wurtzite BP in P63mc by r²SCAN => density 2.98 g/cm³, decomposition energy ΔE_d (compound minus competing phases) 14 meV/atom, cohesive energy of the solid 5.25 eV per atom; vs experiment: BP (F-43m): cohesive energy = 5.14 eV per atom (with the zero-point energy taken out); BP (sphalerite, F-43m): density = 2.97 g/cm³ (theoretical (X-ray) density)
PtTi9O20 in Cmmm by r²SCAN => density 5.00 g/cm³, decomposition energy ΔE_d (compound minus competing phases) 17 meV/atom, cohesive energy of the solid 6.53 eV per atom
Ho₂Pt in Pnma by r²SCAN => density 11.98 g/cm³, decomposition energy ΔE_d (compound minus competing phases) -27 meV/atom, Fermi-level density of states 0.86 per eV per atom
NiPb₃ in Pnma by r²SCAN => density 11.00 g/cm³, decomposition energy ΔE_d (compound minus competing phases) 47 meV/atom, cohesive energy of the solid 3.23 eV per atom, Fermi-level density of states 0.59 per eV per atom
Ti9Cd2Tl2Al2C5 in P3m1 by r2SCAN+rVV10 => density 6.61 g/cm³, decomposition energy ΔE_d (compound minus competing phases) 49 meV/atom, cohesive energy of the solid 5.55 eV per atom, Fermi-level density of states 0.41 per eV per atom
NaTi₅O₄ in R3m by r2SCAN+rVV10 => density 4.77 g/cm³, decomposition energy ΔE_d (compound minus competing phases) 50 meV/atom, cohesive energy of the solid 5.99 eV per atom, Fermi-level density of states 0.25 per eV per atom
ordered CsSbTe₀.₅S₁.₅ in P1̄ by r2SCAN+rVV10 => density 4.42 g/cm³, decomposition energy ΔE_d (compound minus competing phases) 14 meV/atom
Ga2GeO5 in Pnma by r²SCAN => density 5.10 g/cm³, cohesive energy of the solid 4.92 eV per atom; vs experiment: Ga2GeO5 (Pnnm): density = 4.98 g/cm³
half-Heusler HfPdSn by r²SCAN => density 10.60 g/cm³, decomposition energy ΔE_d (compound minus competing phases) -172 meV/atom, cohesive energy of the solid 5.35 eV per atom
Ag₂MgSiSe₄ in I4̄2m by r2SCAN+rVV10 => density 4.89 g/cm³, decomposition energy ΔE_d (compound minus competing phases) 55 meV/atom, cohesive energy of the solid 3.55 eV per atom
VZn in P4/nmm by r²SCAN => density 6.89 g/cm³, decomposition energy ΔE_d (compound minus competing phases) 122 meV/atom, cohesive energy of the solid 3.04 eV per atom, Fermi-level density of states 0.62 per eV per atom
Mg₄NiTe₄ in P4̄3m by r2SCAN+rVV10 => density 5.21 g/cm³, cohesive energy of the solid 3.29 eV per atom
Ta₃Au in P4/nmm by revTPSS => density 17.65 g/cm³, Fermi-level density of states 0.77 per eV per atom
AlTaN₂ in P6₃mc by r²SCAN => density 9.25 g/cm³, decomposition energy ΔE_d (compound minus competing phases) 274 meV/atom, cohesive energy of the solid 6.49 eV per atom
FeTiN₂ in Fd3̄m by revTPSS => density 5.77 g/cm³, Fermi-level density of states 0.30 per eV per atom
LaYGaN₃ in C2/c by r2SCAN+rVV10 => density 6.50 g/cm³, cohesive energy of the solid 5.71 eV per atom
BaPt₃O₆ in Cmmm by r²SCAN => density 10.52 g/cm³, decomposition energy ΔE_d (compound minus competing phases) 117 meV/atom, cohesive energy of the solid 4.68 eV per atom
Zr₅ZnSb₂ in C2 by r2SCAN+rVV10 => density 7.49 g/cm³, decomposition energy ΔE_d (compound minus competing phases) 29 meV/atom, cohesive energy of the solid 5.31 eV per atom, Fermi-level density of states 0.58 per eV per atom
TiTa₃S₆ in P6₃/mcm by r2SCAN+rVV10 => density 7.32 g/cm³, decomposition energy ΔE_d (compound minus competing phases) -31 meV/atom, cohesive energy of the solid 6.27 eV per atom, Fermi-level density of states 0.09 per eV per atom
AuHf₃N₂ in Cmcm by r²SCAN => density 14.83 g/cm³, cohesive energy of the solid 6.81 eV per atom, Fermi-level density of states 0.37 per eV per atom
Mg2SbBO6 in Pnma by r²SCAN => density 4.65 g/cm³, cohesive energy of the solid 5.35 eV per atom
Ti₂AlC in R3̄m by r²SCAN => density 4.04 g/cm³, decomposition energy ΔE_d (compound minus competing phases) 36 meV/atom, cohesive energy of the solid 5.90 eV per atom, Fermi-level density of states 0.34 per eV per atom; vs experiment: Ti2AlC (P63/mmc): density = 4.11 g/cm³ (theoretical density from lattice parameters)
Ba₅Ge₃ in P4/ncc by r²SCAN => density 4.91 g/cm³, decomposition energy ΔE_d (compound minus competing phases) 14 meV/atom, cohesive energy of the solid 3.37 eV per atom, Fermi-level density of states 0.17 per eV per atom
MgIr₃B₄ in Cmcm by r²SCAN => density 12.45 g/cm³, decomposition energy ΔE_d (compound minus competing phases) 42 meV/atom, cohesive energy of the solid 6.31 eV per atom, Fermi-level density of states 0.17 per eV per atom
ThSb₃N in P2₁/m by r2SCAN+rVV10 => density 7.83 g/cm³, decomposition energy ΔE_d (compound minus competing phases) 30 meV/atom, cohesive energy of the solid 4.77 eV per atom, Fermi-level density of states 0.14 per eV per atom
RbAuSe3 in C2/c by r2SCAN+rVV10 => density 5.83 g/cm³, decomposition energy ΔE_d (compound minus competing phases) 33 meV/atom, cohesive energy of the solid 3.07 eV per atom
BaPd in Cmcm by r²SCAN => density 6.61 g/cm³, cohesive energy of the solid 3.65 eV per atom, Fermi-level density of states 0.14 per eV per atom
CsCu6P2 in I4/mmm by r²SCAN => density 5.93 g/cm³, decomposition energy ΔE_d (compound minus competing phases) 31 meV/atom, cohesive energy of the solid 3.59 eV per atom, Fermi-level density of states 0.26 per eV per atom
ordered Mg₀.₈Zn₀.₂Se in I4̄ by r2SCAN+rVV10 => density 3.66 g/cm³, cohesive energy of the solid 3.56 eV per atom
Ba3Sr(O2)4 in Cmmm by r2SCAN+rVV10 => density 5.53 g/cm³, decomposition energy ΔE_d (compound minus competing phases) 13 meV/atom, cohesive energy of the solid 4.77 eV per atom
Ge₂SiN₄ in P2₁/m by r²SCAN => density 4.67 g/cm³, decomposition energy ΔE_d (compound minus competing phases) 8 meV/atom, cohesive energy of the solid 5.04 eV per atom
Rb2HgCdF6 in I4/m by r²SCAN => density 5.62 g/cm³, decomposition energy ΔE_d (compound minus competing phases) 2 meV/atom, cohesive energy of the solid 3.27 eV per atom